TlScLi2S2Se2 (P1), -2.25% [010] uniaxial strain, lateral dimensions fixed / PET-MAD-S 1.6 (machine-learned potential) (remark: without LO-TO splitting) / top optical phonon 385 cm-1
cubic perovskite YbCsCl3 / SG4 (remark: without LO-TO splitting) / top optical phonon 232 cm-1
GaCuLaSr (F-43m) / PET-MAD-S 1.6 (machine-learned potential) (remark: without LO-TO splitting) / top optical phonon 136 cm-1
H5NCl2 (Imm2), at p = 2 GPa / HSE06+D3 (remark: without LO-TO splitting) / top optical phonon 3315 cm-1
AlAg2Pd2 (I4/mmm), +3% shear deformation between [100] and [001] / GGA-PBEsol (remark: without LO-TO splitting) / top optical phonon 339 cm-1
hexagonal cadmium telluride, ε_biax = +3% in the (11-20) plane, all other strains zero / HSE06 hybrid DFT (remark: without LO-TO splitting) / top optical phonon 125 cm-1; vs observed: unstrained CdTe (F-43m): highest zone-centre phonon = 141 cm⁻¹ (Raman scattering)
Al6InN7 (R3m), +1% strain applied along the [0001] axis / r2SCAN meta-GGA (remark: without LO-TO splitting) / top optical phonon 874 cm-1
CdAs2 (cadmium diarsenide) (I4_122), -2.25% [110] uniaxial strain, lateral dimensions fixed / DFT-LDA (remark: without LO-TO splitting) / top optical phonon 261 cm-1
ordered MgScMo0.5W0.5O4 (C2/m), -0.75% strain applied along the [010] axis / HSE06 hybrid DFT (remark: not the ground state; without LO-TO splitting) / top optical phonon 660 cm-1
YFe2GeSi (I4mm) / GGA-PBEsol (remark: without LO-TO splitting) / top optical phonon 432 cm-1
InSc2Se (R-3m) / GGA-PBEsol (remark: without LO-TO splitting) / top optical phonon 278 cm-1
NbTi (Pm-3m) / GGA-PBEsol (remark: without LO-TO splitting) / top optical phonon 219 cm-1